Calculated properties

Crystal; Space group; System; Theory; Remark; Result; observed
Ag2SrS2; No. 164; -; PET-OMat-S (machine-learned potential); -; E_f -0.90 eV per atom; -
BN; F-43m; +3.6% uniaxial strain along [001], other dimensions held; TM; -; "energy difference ΔE with respect to the unstrained lattice 17.84 meV per atom; uniaxial tensile stress (negative in compression) 27.41 GPa"; -
ordered GaTe0.5Se0.5; No. 187; -1.2% uniaxial strain along [11-20]; GW (G0W0 from r2SCAN); -; theoretical band gap 1.44 eV; GaTe0.5Se0.5 (alloy, monoclinic, C2/m): band gap 1.8 eV (nanostructure, photoluminescence)
Mn2LaGe2; No. 69; -; DFT-r2SCAN; -; magnetization M 1.58 Bohr magnetons per atom; Mn2LaGe2 (ThCr2Si2 type, I4/mmm): saturation moment per atom 0.6 μB (powder, 4.2 K, at 20 kOe, Faraday method)
Sr2SeH2; I4/mmm; -; DFT (LDA); -; static k value 12.0; -
TiIrGe; P-6m2; -0.75% uniaxial strain along [0001]; DFT-r2SCAN; without LO-TO splitting; highest optical phonon frequency at Γ 260 cm^-1; -
Au2Mn; No. 139; on the lattice of TiAu2; MACE-MPA-0 (machine-learned potential); -; lowest zone-centre optic mode frequency (negative when imaginary) 96.59 cm^-1; -
Cs4IF3; No. 221; -; PBE0; doubtful: it includes the strain energy of another functional's geometry; excess enthalpy over a mechanical mixture of Fm-3m CsF and Fm-3m CsI 235.8 meV per atom; -
MoN (molybdenum mononitride); No. 194; +2.4% biaxial strain in the (11-20) plane; DFT-PBEsol; -; "mean density of states in a window of roughly ±0.2 eV centred on E_F 0.407 states/eV per atom; energy difference ΔE with respect to the unstrained lattice 27.59 meV per atom; mean in-plane stress σ_∥ (positive = tensile) 17.99 GPa"; -
NbTa2CN2; No. 6; +3% shear strain between [100] and [010]; DFT-HSE06; -; theoretical band gap 0.00 eV; -
α-cristobalite germania; No. 92; -; DFT-r2SCAN; -; static k value 5.3; GeO2 (phase not stated): static permittivity 7.44 (in the basal plane, 298 K, infrared)
Al3InN3As; No. 6; -; DFT-HSE06; -; volume 14.0 Å3/atom; -
3C-silicon carbide; No. 216; -; DFT-PBEsol; -; volume 10.4 Å3/atom; volume 10.35 Å³/atom (diffraction)
Al2PtRu; No. 123; -; optPBE-vdW; -; "mean density of states in a window of roughly ±0.2 eV centred on E_F 0.195 states/eV per atom; ⟨v_F⟩ 6.820 10⁵ m/s; isotropic shear modulus μ (Hill approximation) 103.3 GPa; VRH Young's modulus 263.8 GPa; C11 332.4 GPa; C12 128.0 GPa"; -
Rh2CdMgN2; No. 123; -; DFT-PBEsol; -; "theoretical density 7.683 g/cm3; average distance from each atom to its closest neighbor 2.029 Å; unit cell dimension a 4.597 Å; lattice parameter c 3.789 Å; mean distance between the cadmium site and the 4 closest atoms 2.299 Å"; -
Pb3SO4I2; No. 38; -; DFT-PBEsol; -; E_f -0.95 eV per atom; -
Ga4NP2Bi; No. 160; -; DFT-r2SCAN; -; volume 20.4 Å3/atom; -
L12 Ir3Ti; -; -; AM05; -; theoretical band gap 0.00 eV; -
LaGeN2F; No. 63; -; DFT-PBEsol; -; "v_t (polycrystal) 2.082 km/s; Debye temperature Θ_D from the average sound velocity 279.2 K"; -
RuGe2; No. 58; on the lattice of PtGe2; DFT-HSE06; -; theoretical band gap 0.16 eV; -
Mo4W3Ta; No. 47; -1.5% biaxial strain in the (100) plane; HISS; doubtful; energy difference ΔE with respect to the unstrained lattice 14.80 meV per atom; -
In2ZnLa; No. 123; -; DFT-r2SCAN; -; "mean density of states in a window of roughly ±0.2 eV centred on E_F 0.384 states/eV per atom; ⟨v_F⟩ 7.382 10⁵ m/s; orientationally averaged unscreened plasma frequency 4.672 eV; unscreened plasma energy in the basal plane 4.767 eV; Drude plasma energy ħω_p along the c axis 4.475 eV; orientation-averaged ρλ product 17.55 10⁻¹⁶ Ω m²"; -
BiBaSbO6; No. 149; -; MS-PBEl; -; E_f -1.60 eV per atom; -
Al4CN2O; No. 121; -; r2SCAN+D4; -; "lowest zone-centre optic mode frequency (negative when imaginary) 317.6 cm^-1; mean high-frequency relative permittivity 4.612; mean long-wavelength refractive index 2.148; n_e − n_o -0.014"; -
Sn2ScLiO6; No. 146; +1.2% uniaxial strain along [0001]; DFT-PBEsol; -; "energy difference ΔE with respect to the unstrained lattice 0.915 meV per atom; uniaxial tensile stress (negative in compression) 2.139 GPa"; -
ScRbC2S2O4; No. 2; -; DFT-r2SCAN; doubtful: the cell and its end members may not have kept one structure; excess enthalpy over a mechanical mixture of R-3 RbScC2O6 and R-3 RbScC2S6 28.10 meV per atom; -
Ni2TiSc; No. 123; -; DFT-HSE06; -; theoretical band gap 0.00 eV; -
AlSiSe; No. 166; -; DFT-HSE06; -; theoretical minimum direct band gap 2.314 eV; -
BaSrMgB2S6; Cm; +1% biaxial strain in the (100) plane; r2SCANh; -; theoretical band gap 2.67 eV; -
Ga5AlP2Sb4; P3m1; -; r2SCAN50; -; theoretical band gap 2.31 eV; -
Hf2Pb; I4/mmm; -; vdW-DF3-opt1; -; volume 22.0 Å3/atom; -
Cd2MgTe3; No. 36; -; DFT-HSE06; -; "theoretical density 5.023 g/cm3; average distance from each atom to its closest neighbor 2.811 Å; unit cell dimension a 13.84 Å; length of lattice vector b 7.990 Å; lattice parameter c 7.556 Å; mean distance between the cadmium site and the 4 closest atoms 2.843 Å"; -